Computed values

cubic Na₂Cd₃Te₄ (sodium cadmium telluride) [P-43m], at 1.5 GPa by PBE+D3(BJ) -> volume per atom 32 Å^3/atom
tetragonal HfTa₂C₃ (hafnium tantalum carbide) [I4/mmm] by r²SCAN -> density of electronic states g(E) within roughly 0.2 eV on either side of the Fermi level 0.275 states/eV per atom
tetragonal BiAlO₃ (bismuth aluminum oxide) [P4mm] by rSCAN -> calculated band gap 2.3 eV
monoclinic ordered Zn₀.₇₅Hg₀.₂₅Se [Pm], (010)-plane biaxial strain: -1% by PBEsol -> volume per atom 24 Å^3/atom
orthorhombic AlB₂N₃ [Cmc2₁], at 4 GPa by HSE06@PBE -> calculated minimum vertical band gap 6.117 eV
trigonal TiSiC₂ [P3m1], (0001)-plane biaxial strain: +1% by LDA -> orientationally averaged effective hole mass (harmonic average) 1.435 m0, E(ε) − E(0) 2.744 meV per atom, average in-plane normal stress (+ tensile, − compressive) 3.754 GPa
monoclinic HfZrTi₂Si₄ (hafnium zirconium titanium silicide) [Pm], (001)-plane biaxial strain: -0.5% by PBE -> volume per atom 16 Å^3/atom
rhombohedral InGaO₃ (indium gallium oxide) [R-3], ε_[0001] = -0.8%, uniaxial by PBEsol -> calculated band gap 1.7 eV; vs lab value: unstrained InGaO3 (β-Ga2O3 type, C2/m): band gap 3.3 eV (approximate)
ZrWO5 [Pm], -1% biaxial strain in the (001) plane by r²SCAN -> me* 0.82 m0
ordered Hf₀.₅Zr₀.₅Se₂, atomically thin sheet, uniaxial strain of +1.2% in the sheet plane, transverse to the shortest primitive vector by PBEsol (remark: doubtful) -> me* 0.30 m0
hexagonal NaSrP (sodium strontium phosphide) [P-62m], (0001)-plane biaxial strain: -0.5% by HSE06@PBE -> calculated band gap 2.0 eV
hexagonal MoFeCo₂P₂ (molybdenum iron cobalt phosphide) [P-62m] by SevenNet-0 (machine-learned potential) (remark: without LO-TO splitting) -> ω_max(Γ) 406 cm^-1
trigonal CdZnSSe [P3m1], at 1 GPa by PET-OMAD-S (machine-learned potential) (remark: without LO-TO splitting) -> ω_max(Γ) 323 cm^-1
tetragonal Zn₃S₂Se [I-4m2], (001)-plane biaxial strain: -1.5% by Stillinger-Weber (force field) -> E(ε) − E(0) 2.986 meV per atom, average in-plane normal stress (+ tensile, − compressive) -1.558 GPa
monoclinic ordered Ga₁.₅Al₀.₅O₃ [Cm], at 8 GPa by HSE06@PBE -> calculated band gap 4.6 eV; vs lab value: Ga1.5Al0.5O3 (alloy, monoclinic beta, C2/m): band gap 5.15 eV (film, XPS energy loss onset)
cubic InRu intermetallic [Pm-3m] by PET-OMat-S (machine-learned potential) -> longitudinal sound velocity vl (polycrystalline) 4.799 km/s, transverse acoustic velocity vT in polycrystalline form 2.516 km/s, Debye temperature derived from elastic moduli 326.3 K
TiSn₂S₃Se₃, atomically thin sheet, ε = +1% along the shortest lattice translation, zero transverse strain by r²SCAN (remark: doubtful) -> CBM depth below vacuum 6.0 eV
HfTiSe₂Te₂, atomically thin sheet by SevenNet-l3i5 (machine-learned potential) -> formation energy -1.0 eV atom⁻¹
trigonal K₃BiSbCl₉ [P3m1] by PBE -> density 2.650 g/cm3, average distance from each atom to its closest neighbor 2.789 Å, unit cell dimension a 7.668 Å, c-axis length 9.438 Å, mean bond length between the K site and its 12 nearest neighbours 3.841 Å
tetragonal ordered Mg₀.₅Zn₂.₅Bi₂ [P-42m] by PBE (remark: doubtful) -> density of electronic states g(E) within roughly 0.2 eV on either side of the Fermi level 0.273 states/eV per atom
orthorhombic SnGeSc₄Te₈ [C222], (001)-plane biaxial strain: +1% by PBE -> maximum distance from Ge to its first-shell neighbors 3.068 Å, strain perpendicular to the (001) plane -0.708 %
beta-Si3N4 [P63/m], +2.25% shear strain between [11-20] and [1-100] by GFN1-xTB (tight binding) -> orientationally averaged effective hole mass (harmonic average) 1.703 m0, E(ε) − E(0) 1.436 meV per atom, tangential stress 1.803 GPa
rhombohedral KZn₂BO₃Cl₂ [R32] by HSE06@PBE -> calculated minimum vertical band gap 6.113 eV
hexagonal NaZnCO₃F [P-6m2], at 6 GPa by PBE (remark: doubtful) -> orientationally averaged effective hole mass (harmonic average) 2.401 m0
orthorhombic Ho₃Fe₂Rh₂Ge₄ (holmium iron rhodium germanide) [Immm] by PBE -> unit cell dimension a 3.918 Å, cell length b 4.193 Å, c-axis length 24.54 Å
orthorhombic ordered Ga₀.₂Al₀.₈Sb [Imm2], (100)-plane biaxial strain: -0.75% by PBEsol -> maximum distance from Ga to its first-shell neighbors 2.653 Å, strain perpendicular to the (100) plane 0.499 %
hexagonal Ni₂In [P6₃/mmc] by PBEsol -> volume per atom 13 Å^3/atom; vs lab value: volume 12.97 Å³/atom (diffraction)
orthorhombic CsAuAgCl₃ (cesium gold silver chloride) [Ama2] by PBE (remark: without LO-TO splitting) -> ω_max(Γ) 312 cm^-1
tetragonal ThO₂ (thorium oxide) [P4₂/mnm] by PBEsol -> relative energy (fluorite-type polymorph taken as zero) 240.6 meV per atom
tetragonal Pb₃SnSe₄ (lead tin selenide) [P4/mmm], ε_[110] = +2.4%, uniaxial by PBEsol (remark: doubtful: it includes the strain energy of another functional's geometry) -> E(ε) − E(0) 16.02 meV per atom
hexagonal MoN (molybdenum nitride) [P6₃/mmc], (0001)-plane biaxial strain: -2.4% by r²SCAN -> unit cell dimension a 2.777 Å, c-axis length 11.55 Å, density 9.466 g/cm3, average distance from each atom to its closest neighbor 2.138 Å, shortest bond length from Mo to its first coordination sphere 2.118 Å, maximum distance from Mo to its first-shell neighbors 2.198 Å; vs lab value: unstrained MoN (hexagonal): density 9.18 g/cm³ (theoretical density)
monoclinic Al₃AsSb₂ [Cm] by r²SCAN -> density 4.064 g/cm3, average distance from each atom to its closest neighbor 2.551 Å, unit cell dimension a 7.362 Å, cell length b 12.76 Å, c-axis length 7.368 Å, β angle of the conventional unit cell 109.4 deg